Q: What does r2SCAN give for InAlBSb3 (space group Cm)?
A: The mass per unit volume is 5.285 g cm⁻³, the average distance from each atom to its closest neighbor is 2.473 Å, the unit-cell parameter a is 7.298 Å, the b-axis length is 12.70 Å, the c-axis lattice parameter is 7.408 Å and the cell angle beta (conventional cell) is 108.6 deg.

In the lab, NdTiGe (P4/nmm) shows an ordered moment of 2.48 μB (for Nd, at 2 K, by neutron diffraction, on a powder).
Task: estimate the r2SCAN result for NdTiGe (space group P4/nmm).
Answer: average DOS within approximately ±0.2 eV of the Fermi level 1.026 states/eV per atom, spin polarization ratio near the Fermi energy 20.63 % and largest local magnetic moment (spin contribution) 3.428 Bohr magnetons

Q: What does PBEsol give for a Mn3Rh(111) slab (space group Pm-3m) (t_film = 8.2 Å)?
A: The workfunction is 5.10 eV.

Task: estimate the LDA result for Ca4CdAg3 (space group Im-3m).
Answer: average DOS within approximately ±0.4 eV of the Fermi level 0.712 states/eV per atom

Task: estimate the r2SCAN+SOC result for the (110) surface of IrGe2 (space group Fm-3m) (16.7 Å film).
Answer: workfunction 4.76 eV

Q: What does r2SCAN give for a NiSi2P3(100) slab (space group Imm2) (t_film = 3.5 Å) (remark: doubtful)?
A: The average DOS within approximately ±0.2 eV of the Fermi level is 0.422 states/eV per atom.

Task: estimate the PBEsol result for a CaZnGe(11-20) slab (space group P63/mmc) (t_film = 6.4 Å).
Answer: workfunction 4.10 eV

Q: What does r2SCAN give for neutral I_Cu in a sheet of CuI (36-atom supercell) (remark: doubtful: the moment doesn't fit the electron count, so bands are partly filled on this k-mesh)?
A: The total spin magnetic moment of the cell is 1.006 Bohr magnetons and the largest local magnetic moment (spin contribution) is 0.552 Bohr magnetons.

Task: estimate the DD-r2SCANH result for Pb4S3Se (space group R-3m).
Answer: computed largest energy gap near the Fermi level 0.924 eV and computed gap between the highest occupied and lowest unoccupied levels 0.924 eV

Q: What does r2SCAN+D4+SOC give for an ordered Mg0.2Zn0.8Se(100) slab (space group I-4) (t_film = 13.5 Å) (remark: doubtful: it includes the strain energy of another functional's geometry)?
A: The surface formation energy is 0.89 J m-2.

Q: What does vdW-DF-cx give for P_As in Ca2ZnNAs (space group P4/mmm) (25% P substitution)?
A: The average DOS within approximately ±0.4 eV of the Fermi level is 0.111 states/eV per atom.

Q: What does HISS give for the (10-10) surface of La2Rh3Ge (space group P63/mmc) (4.9 Å film)?
A: The average DOS within approximately ±0.2 eV of the Fermi level is 0.743 states/eV per atom.

Task: estimate the HISS result for Nb_Mn (next to 7 Al and 5 Mn) in γ2-Mn5Al8 (substitution level 1/10).
Answer: average DOS within approximately ±0.4 eV of the Fermi level 0.342 states/eV per atom, spin polarization ratio near the Fermi energy -12.89 %, total spin magnetic moment of the cell 30.69 Bohr magnetons and largest local magnetic moment (spin contribution) 3.957 Bohr magnetons

Task: estimate the HSE06 result for a TiPtCuAl(110) slab (space group F-43m) (t_film = 6.5 Å) (remark: doubtful: it includes the strain energy of another functional's geometry).
Answer: surface formation energy 1.88 J m-2

Q: What does r2SCAN give for a CoNi2Te2(010) slab (space group Ibam) (t_film = 15.5 Å)?
A: The workfunction is 4.36 eV.

Q: What does HSE06 give for a Mg2CuNiGe2(010) slab (space group Ibam) (t_film = 12.3 Å)?
A: The workfunction is 3.75 eV.

Q: What does PBEsol give for CdZn4SeTe4 (space group Imm2)?
A: The transverse sound velocity vt of the polycrystalline aggregate is 1.971 km s⁻¹ and the Debye characteristic temperature from elastic data is 216.4 K.

Task: estimate the LDA result for Nb2Cr3Si (space group P63/mmc).
Answer: average DOS within approximately ±0.4 eV of the Fermi level 0.647 states/eV per atom

When CoPt (P4/mmm) is measured, the ordered moment is 1.7 μB (for Co, on a powder).
Q: What does SCAN give for L10 CoPt?
A: The average DOS within approximately ±0.4 eV of the Fermi level is 0.818 states/eV per atom, the spin polarization ratio near the Fermi energy is -61.16 % and the largest local magnetic moment (spin contribution) is 2.202 Bohr magnetons.

Task: estimate the r2SCAN result for a (100)-oriented film of Y4Ru3Ni (thickness ≈ 7 Å, indexed as {110} in the underlying cubic cell, Co substituted for the outermost Ni) (remark: doubtful).
Answer: average DOS within approximately ±0.2 eV of the Fermi level 0.669 states/eV per atom

Q: What does GFN1-xTB (tight binding) give for neutral C_i in SnSi4C2Ge3 (space group Cm) (30-atom supercell)?
A: The average DOS within approximately ±0.4 eV of the Fermi level is 0.228 states/eV per atom.

Task: estimate the r2SCAN result for Te_Sb (site 3 of 5) in Ga4Al2AsSb5 (space group P3m1) (substitution level 1/20).
Answer: computed gap between the highest occupied and lowest unoccupied levels 0.000 eV

Q: What does PET-OMat-S (machine-learned potential) give for Cd5Se2Te3 (space group Imm2)?
A: The ΔEf is -0.52 eV/atom.

As measured, La4Ti3O12 (R-3) has an optical gap of 3.9 eV (at an unstated temperature, from a diffuse-reflectance Tauc plot, on a powder).
Q: What does HSE06 give for La4Ti3O12 (space group R-3)?
A: The computed largest energy gap near the Fermi level is 4.649 eV and the computed gap between the highest occupied and lowest unoccupied levels is 4.649 eV.

Task: estimate the r2SCAN result for a neutral La vacancy in La3Y3ScSe8 (space group R-3m) (30-atom cell, from the pure elements).
Answer: formation energy 1.68 eV

Q: What does PBEsol give for TaNb3Sn2O12 (space group P1)?
A: The average volume per atom is 12.9 Å³/atom.

Task: estimate the r2SCAN result for neutral C_i in Mg3Pt12Ge (space group P4/mmm) (relative to the pure elements, supercell of 32 atoms).
Answer: formation energy 1.42 eV

Task: estimate the HSE06 result for a BaSrW2O8(100) slab (space group I-4m2) (t_film = 7.8 Å).
Answer: computed minimum direct band gap 6.367 eV

Task: estimate the HSE06 result for Na4Y2ScInSe8 (space group C2/m).
Answer: average volume per atom 24.6 Å³/atom

Experiment gives MgSiO3 (enstatite, Pbca) a band gap of 8.8 eV (300 K, normal-incidence specular reflectance).
Q: What does vdW-DF3-opt2 give for MgSiO3 post-perovskite (space group Cmcm)?
A: The computed largest energy gap near the Fermi level is 4.936 eV and the computed gap between the highest occupied and lowest unoccupied levels is 4.936 eV.

Q: What does r2SCAN0 give for Na2ScCrO4 (space group P2/m)?
A: The computed largest energy gap near the Fermi level is 5.869 eV, the computed gap between the highest occupied and lowest unoccupied levels is 5.869 eV and the largest local magnetic moment (spin contribution) is 2.652 Bohr magnetons.

Task: estimate the HSE06+D3 result for ordered SnS0.5Se1.5 (space group P-1).
Answer: unit-cell parameter a 6.794 Å, b-axis length 7.541 Å, c-axis lattice parameter 7.543 Å, mass per unit volume 5.309 g cm⁻³, average distance from each atom to its closest neighbor 2.633 Å and average layer-to-layer distance 6.430 Å